With r2SCAN, we obtain for TaVO5 (Cmmm) (at 4.5 GPa) a V/N of 16.6 Å³ per atom. When TaVO5 (Pnma) at ambient pressure is measured, the volume is 16.19 Å³/atom (diffraction).
Calculations on TiSi (#65) (at 5 GPa) with LDA yield a V/N of 13.3 Å³ per atom.
Calculations on ordered PtS$_{0.5}$Se$_{0.5}$Te (#6) (+2% biaxial strain in the (001) plane) with rev-vdW-DF2 yield a lattice parameter along the a axis of 5.078 Å, a cell parameter along the b axis of 3.980 Å, a cell length c of 6.663 Å, a D$_{calc}$ of 9.329 g/cm³, an average nearest-neighbor distance of 2.570 Å and a shortest bond length from S to its first coordination sphere of 2.475 Å.
Calculations on T2-Mo$_5$B$_2$Si (+2.4% biaxial strain in the (001) plane) with r2SCAN yield a lattice parameter along the a axis of 6.166 Å, a cell length c of 10.85 Å, a D$_{calc}$ of 8.522 g/cm³, an average nearest-neighbor distance of 2.350 Å, a shortest bond length from B to its first coordination sphere of 2.197 Å and a longest B bond length in the first coordination shell of 2.434 Å. Measurements on unstrained Mo5B2Si (I4/mcm) find a = 6.027, c = 11.067 Å. Measurements on unstrained Mo5B2Si (T2, tetragonal D8, I4/mcm) find a density of 8.8 g/cm³.
With HSEsol, we obtain for MnS (#225) (remark: not the ground state) a magnetic moment per atom of 2.48 μB per atom.
Calculations on ordered Ga$_{0.5}$Al$_{0.5}$N (#160) with PBEsol yield a V/N of 10.9 Å³ per atom.
With PBE, we obtain for Be5Fe2Al4 (C2/m) (-2.4% biaxial strain in the (001) plane) (remark: doubtful) a strain energy E$_s$ of 13.39 meV/atom.
With LDA, we obtain for wurtzite MgTe (started as wurtzite) a V/N of 33.0 Å³ per atom. In the lab, MgTe (P63mc) shows a volume of 33.00 Å³/atom (diffraction).
With MS2, we obtain for VNbO$_4$ (#119) (no spin) a DOS within ~0.4 eV of E$_F$ of 0.448 states/eV per atom and a relative energy vs. FM start of 908.6 meV per V atom.
With r2SCAN, we obtain for Sr$_5$CoSn$_3$O$_{12}$ (#8) a calculated gap between occupied and unoccupied bands at the sampled k-points (may overestimate the band gap, reported as 0 below 0.1 eV) of 1.31 eV.
With PET-OMat-S (machine-learned potential), we obtain for Pd$_4$FePt$_3$ (#139) a bulk elastic modulus of 164 GPa.
With PBE, we obtain for cubic perovskite CsCdF3 (Pm-3m, cubic) (+3% (111) biaxial strain) a lattice parameter along the a axis of 4.610 Å, a D$_{calc}$ of 5.137 g/cm³, an average nearest-neighbor distance of 2.483 Å, a shortest bond length from Cd to its first coordination sphere of 2.305 Å, a longest Cd bond length in the first coordination shell of 2.305 Å and a lattice strain perpendicular to the (111) planes of -2.760 %. Experimentally, unstrained CsCdF3 (Pm-3m) has a = 4.465 Å (295 K, X-ray diffraction). Experimentally, unstrained CsCdF3 (perovskite (cubic), Pm-3m) has a density of 5.639 g/cm³ (298 K, X-ray).
Calculations on PtNiGeSi (#31) (+1% uniaxial strain along [010]) with PBE yield a DOS within ~0.2 eV of E$_F$ of 0.314 states/eV per atom, a strain energy E$_s$ of 0.377 meV/atom and a uniaxial stress (tension positive) of 1.009 GPa.
Calculations on NaSn3 (Pm-3m) (+1.2% uniaxial strain along [001]) with r2SCAN yield a DOS within ~0.2 eV of E$_F$ of 0.429 states/eV per atom, a strain energy E$_s$ of 0.618 meV/atom and a uniaxial stress (tension positive) of 0.475 GPa.
With PBEsol, we obtain for ordered Ta$_{0.5}$Nb$_{0.5}$P (#44) (+1% uniaxial strain along [010], other dimensions held) an average nearest-neighbor distance of 2.521 Å, a shortest bond length from P to its first coordination sphere of 2.518 Å and a longest P bond length in the first coordination shell of 2.533 Å.
Calculations on YScGaN$_3$ (#156) with r2SCAN (remark: without LO-TO splitting) yield a highest optical phonon frequency at Γ of 631 cm^-1.
With r2SCAN, we obtain for ordered Zr$_{0.5}$Ti$_{0.5}$Ge (#59) (remark: doubtful: it includes the strain energy of another functional's geometry) a formation energy per atom of -0.55 eV atom⁻¹.
Calculations on Zn$_2$TiSnO$_6$ (#146) with mBJ (remark: doubtful) yield an orientationally averaged effective hole mass (harmonic average) of 1.601 m₀.
Calculations on SnSiO4 (Cmmm) with PBEsol yield a lowest zone-centre optic mode frequency (negative when imaginary) of 134.9 cm^-1, an average high-frequency dielectric constant of 4.078 and an isotropically averaged refractive index n(λ → ∞) of 2.019.
With PBE, we obtain for VFe$_2$Sn (#139) a magnetic moment per atom of 0.00 μB per atom.
Calculations on CuGe$_2$ (#139) with LAK (remark: doubtful: it includes the strain energy of another functional's geometry) yield a formation energy per atom of 0.49 eV atom⁻¹.
With PBE, we obtain for a sheet of CuI (+3% uniaxial strain in its plane, at right angles to a shortest lattice vector, other dimensions held) an average nearest-neighbor distance of 2.680 Å, a vertical height h between the lowest and highest atoms of 3.362 Å, a shortest bond length from I to its first coordination sphere of 2.680 Å and a longest I bond length in the first coordination shell of 2.686 Å.
With PBEsol, we obtain for TaVMoO$_8$ (#8) (+1% uniaxial strain along [001]) a V/N of 13.3 Å³ per atom.
Calculations on Ga$_3$BSb$_4$ (#160) with WC yield a DOS within ~0.2 eV of E$_F$ of 0.037 states/eV per atom.